HSEsol gives W4CuAgGa2 (Pm, no. 6) ((001) biaxial strain, ε = -1.5%) a volume per atom of 15 Å³ per atom.
MACE-MPA-0 (machine-learned potential) predicts that Pb2ZrTiO6 (P4/mmm) has a volume per atom of 14 Å³ per atom.
HSE06+D3 predicts that Y2H2BrI3 (P-3m1, no. 164) (P-3m1 chemical order, 20% hetero-pairs) has a volume per atom of 26 Å³ per atom.
PET-OMat-S (machine-learned potential) gives WPt3 (P63/mmc) a volume per atom of 16 Å³ per atom.
DFT-PBEsol gives YInCO (P6_3mc, no. 186) a volume per atom of 15 Å³ per atom.
HSE06+D3 predicts that BTe3O3F15 (P6_3/m, no. 176) ((0001) biaxial strain, ε = +1.5%) has a volume per atom of 15 Å³ per atom. Experimentally, unstrained BTe3O3F15 (P63/m) has a volume of 15.40 Å³/atom (diffraction).
SevenNet-0 (machine-learned potential) gives HfZrTi2C2N2 (C2/m) a volume per atom of 11 Å³ per atom.
SG4 predicts that WTaPd4 (P4/mmm, no. 123) has a volume per atom of 15 Å³ per atom.
SevenNet-0 (machine-learned potential) predicts that Ru3AlCo3 (R3m) (remark: not the ground state) has a volume per atom of 13 Å³ per atom.
DFT-r2SCAN predicts that WNi7 (P-6m2, no. 187) (+3% strain applied along the [1-100] axis) has a volume per atom of 11 Å³ per atom.
DFT-PBEsol predicts that NbRu5Al4 (P4/mmm) (at 6 GPa) has a volume per atom of 13 Å³ per atom.
PET-OMat-S (machine-learned potential) predicts that Fe6ZnSi (R-3m) has a volume per atom of 11 Å³ per atom.
DFT-r2SCAN predicts that HgPbSeTe (R3m) has a volume per atom of 37 Å³ per atom.
PET-MAD-S 1.6+D3(BJ) (machine-learned potential) gives ZrPt2Se6 (C2/m) (-2.4% biaxial strain in the (001) plane) a volume per atom of 22 Å³ per atom.
DFT-r2SCAN predicts that MgAg2TeSe4 (Imma, no. 74) ((010) biaxial strain, ε = +0.5%) has a volume per atom of 22 Å³ per atom.
DFT-PBEsol gives Fe3Ni (Immm, no. 71) (under 2 GPa pressure) a volume per atom of 11 Å³ per atom.
DFT-r2SCAN predicts that Fe13Ga3 (Amm2, no. 38) (under 10 GPa pressure) has a volume per atom of 11 Å³ per atom.
HSE06+D3 gives C4H4Cl2 (P-1) (at 6 GPa) a volume per atom of 10 Å³ per atom.
r2SCAN+D3(BJ) gives InSbSeTe2 (R3m, no. 160) (under 8 GPa pressure) a volume per atom of 26 Å³ per atom.
vdW-DF-C09 predicts that NaCuIn2Se4 (Aem2, no. 39) has a volume per atom of 28 Å³ per atom.
SevenNet-0 (machine-learned potential) predicts that CdZn4Se3Te2 (Cm, no. 8) ((001) biaxial strain, ε = +0.8%) has a volume per atom of 27 Å³ per atom.
PET-OMat-S (machine-learned potential) gives Ta2MoOs (Fm-3m, no. 225) ((111) biaxial strain, ε = +3%) a volume per atom of 17 Å³ per atom.
PET-OMat-S (machine-learned potential) gives Na2PuCl6 (C2/m, no. 12) a volume per atom of 32 Å³ per atom.
CHGNet 0.3.0 (machine-learned potential) gives Nb5B6 (Cmmm, no. 65) a volume per atom of 11 Å³ per atom.